Simulation summary

When rhombohedral SnSiGe₂ (R3m) is calculated with WC (remark: doubtful), the near-Fermi-level density of states (DOS, window half-width ≈ 0.2 eV) is 0.055 states/eV per atom.

When HfTiCu2Ge2 (I4mm) (+3.6% biaxial strain in the (110) plane) is calculated with RPBE, the near-Fermi-level density of states (DOS, window half-width ≈ 0.2 eV) is 0.338 states/eV per atom.

When hexagonal AlBaSi (P6̄m2) (-1% isotropic strain within the (0001) plane) is calculated with AM05, the near-Fermi-level density of states (DOS, window half-width ≈ 0.2 eV) is 0.575 states/eV per atom, the average v_F is 4.217 10⁵ m/s, the E_strained − E_unstrained is 2.497 meV per atom and the mean biaxial stress (tension positive) is -1.489 GPa.

When hexagonal ReTiS₄ (P6̄m2) (external pressure of 2 GPa) is calculated with rev-vdW-DF2, the near-Fermi-level density of states (DOS, window half-width ≈ 0.2 eV) is 0.761 states/eV per atom.

We ran r2SCAN+D3(BJ)+SOC on Ta3WC4 (Pm-3m) and found that its near-Fermi-level density of states (DOS, window half-width ≈ 0.2 eV) is 0.336 states/eV per atom, its Hill shear modulus is 242.2 GPa, its E_Hill is 592.6 GPa, its elastic stiffness c11 is 822.9 GPa, its elastic stiffness c12 is 124.0 GPa and its elastic stiffness c44 is 188.8 GPa.

We ran PBEsol on hexagonal close-packed elemental ruthenium (under biaxial strain of +1.5% in the (101̄0) plane, other dimensions fixed) and found that its near-Fermi-level density of states (DOS, window half-width ≈ 0.2 eV) is 0.833 states/eV per atom, its average v_F is 6.336 10⁵ m/s, its E_strained − E_unstrained is 15.03 meV per atom and its mean biaxial stress (tension positive) is 11.88 GPa.

When orthorhombic NiAg₂GeO₄ (Pmm2) (-2% isotropic strain within the (001) plane) is calculated with PBEsol, the near-Fermi-level density of states (DOS, window half-width ≈ 0.2 eV) is 0.307 states/eV per atom, the electron spin polarization in an energy window around E_F is 24.42 %, the maximum site-projected spin moment is 0.478 μB, the E_strained − E_unstrained is 7.983 meV per atom and the mean biaxial stress (tension positive) is -5.477 GPa.

When Co3NiAl2 (Amm2) is calculated with PBEsol, the near-Fermi-level density of states (DOS, window half-width ≈ 0.2 eV) is 0.979 states/eV per atom, the electron spin polarization in an energy window around E_F is -62.98 % and the maximum site-projected spin moment is 1.555 μB.

We ran r²SCAN on a sheet of ferrous telluride (FeTe) (remark: doubtful) and found that its near-Fermi-level density of states (DOS, window half-width ≈ 0.2 eV) is 0.497 states/eV per atom and its electron spin polarization in an energy window around E_F is 25.58 %.

We ran PBE on a sheet of niobium(IV) oxide (NbO₂) and found that its near-Fermi-level density of states (DOS, window half-width ≈ 0.2 eV) is 0.743 states/eV per atom.

We ran LDA on GaBAsSb (Pmm2) and found that its near-Fermi-level density of states (DOS, window half-width ≈ 0.2 eV) is 0.045 states/eV per atom.

We ran LDA on NiAs-type CrSb (P63/mmc) (no spin) and found that its near-Fermi-level density of states (DOS, window half-width ≈ 0.2 eV) is 1.077 states/eV per atom.

When a sheet of SnZrSe₄ is calculated with RPBE, the near-Fermi-level density of states (DOS, window half-width ≈ 0.2 eV) is 0.228 states/eV per atom.

We ran RPBE on orthorhombic NiPdCoMn (Pmm2) (+4.5% isotropic strain within the (001) plane) and found that its near-Fermi-level density of states (DOS, window half-width ≈ 0.2 eV) is 0.785 states/eV per atom, its average v_F is 3.043 10⁵ m/s, its electron spin polarization in an energy window around E_F is -51.37 % and its maximum site-projected spin moment is 3.422 μB.

We ran PBEsol on orthorhombic NbV₂TiSi₄ (Pmm2) and found that its near-Fermi-level density of states (DOS, window half-width ≈ 0.2 eV) is 0.574 states/eV per atom.

When hexagonal Ni₄FeLa (P6̄m2) is calculated with PBE, the near-Fermi-level density of states (DOS, window half-width ≈ 0.2 eV) is 0.961 states/eV per atom, the electron spin polarization in an energy window around E_F is -58.13 % and the maximum site-projected spin moment is 2.550 μB. In the lab, Ni4FeLa (alloy, P6/mmm) shows an ordered moment of 2.11 μB (for Fe, 20 K, neutron powder diffraction).

We ran rSCAN on orthorhombic Sc₂NbMg (Pmm2) (external pressure of 8 GPa) and found that its near-Fermi-level density of states (DOS, window half-width ≈ 0.2 eV) is 1.061 states/eV per atom.

When Pd (Fm-3m) (at 2.5 GPa) is calculated with PBEsol, the near-Fermi-level density of states (DOS, window half-width ≈ 0.2 eV) is 2.109 states/eV per atom, the average v_F is 3.008 10⁵ m/s and the melting point is 1917 K. Measurements on Pd (fcc, Fm-3m) at ambient pressure find a melting point of 1550 °C.

We ran LDA on AuCu3-type Sn₃Y (Pm3̄m) ([111] axis strained uniaxially by -2.4%) (remark: doubtful) and found that its near-Fermi-level density of states (DOS, window half-width ≈ 0.2 eV) is 0.489 states/eV per atom.

When tetragonal TaBiPb₂O₆ (P4/mmm) is calculated with LAK, the near-Fermi-level density of states (DOS, window half-width ≈ 0.2 eV) is 0.158 states/eV per atom.

When rhombohedral Cu₆Pt (R3̄m) (-1% isotropic strain within the (0001) plane) is calculated with WC, the near-Fermi-level density of states (DOS, window half-width ≈ 0.2 eV) is 0.330 states/eV per atom.

We ran PBE on orthorhombic Pb₂AlPtLa₂ (Imm2) and found that its near-Fermi-level density of states (DOS, window half-width ≈ 0.2 eV) is 0.666 states/eV per atom.

We ran PBEsol on HfZr3N4 (P-6m2) (-0.75% biaxial strain in the (0001) plane) (remark: doubtful: the k-mesh, or the interpolation on it, may be too coarse) and found that its near-Fermi-level density of states (DOS, window half-width ≈ 0.2 eV) is 0.288 states/eV per atom.

When Ta2Ru2CN3 (P3m1) is calculated with optB88-vdW, the near-Fermi-level density of states (DOS, window half-width ≈ 0.2 eV) is 0.629 states/eV per atom.